{"compound": "AuCuSn2(11-20) surface", "space_group": "P-3m1, #164", "system": "4.2 Å thick film", "method": "PBEsol", "work function [eV]": 4.53}
{"compound": "lanthanum hexaboride(1 1 0) surface", "space_group": "Pm-3m, #221", "system": "5.8 Å thick film", "method": "PBEsol", "work function [eV]": 4.96, "expt.": "work function 2.84 eV (single crystal, (110) face, 300 K, field-emission retarding potential)"}
{"compound": "rock-salt zirconium nitride(1 1 0) surface", "system": "9.6 Å thick film", "method": "PBE", "work function [eV]": 2.73, "expt.": "ZrN (Fm-3m): work function 3.9 eV"}
{"compound": "Hf3Ge2(1 0 0) surface", "space_group": "P4/mbm, #127", "system": "7.1 Å thick film", "method": "PBEsol", "work function [eV]": 3.94}
{"compound": "WCTe", "space_group": "Cmc21", "system": "sheet, 2 layers", "method": "PBE+D3(BJ)", "work function [eV]": 4.29}
{"compound": "TiPd2Ag(1 0 0) surface", "space_group": "Pmmn, #59", "system": "4.6 Å thick film", "method": "PBE", "work function [eV]": 4.75}
{"compound": "Mo", "space_group": "Im-3m", "system": "(110) surface, 15.6 Å film", "method": "PBE", "work function [eV]": 4.53, "expt.": "work function 4.95 eV ((110) face)"}
{"compound": "CoPdAs", "space_group": "Pnma", "system": "(010) surface, 3.7 Å film", "method": "PBE", "work function [eV]": 4.67}
{"compound": "YFe2Si2(1 0 0) surface", "space_group": "I4/mmm, #139", "system": "3.9 Å thick film", "method": "PBE", "remark": "doubtful", "work function [eV]": 4.29}
{"compound": "HfTiSi4(1 1 0) surface", "space_group": "F222, #22", "system": "6.3 Å thick film", "method": "PBEsol", "work function [eV]": 4.06}
{"compound": "W", "space_group": "Im-3m", "system": "(111) surface, 4.6 Å film", "method": "PBEsol", "work function [eV]": 4.09, "expt.": "work function 4.45 eV (bcc, (111) face, mean of 11 values)"}
{"compound": "WC-type molybdenum mononitride(11-20) surface", "system": "10.1 Å thick film", "method": "PBE+rVV10L", "work function [eV]": 4.39, "expt.": "MoN (phase not stated): work function 5.33 eV (capacitor top electrode material)"}
{"compound": "ZrTi2SnTe8", "space_group": "P2/m, #10", "system": "sheet, thickness of 2 layers", "method": "PBE+D3(BJ)", "work function [eV]": 4.96}
{"compound": "CoNiGe2(0 1 0) surface", "space_group": "Pmn21, #31", "system": "16.0 Å thick film", "method": "LDA", "work function [eV]": 4.66}
{"compound": "Ta2W2TiC5(1 1 0) surface", "space_group": "I4/mmm, #139", "system": "4.4 Å thick film", "method": "r2SCAN", "work function [eV]": 3.54}
{"compound": "Pb2CGe(10-10) surface", "space_group": "P63mc, #186", "system": "10.7 Å thick film", "method": "PBE", "work function [eV]": 4.29}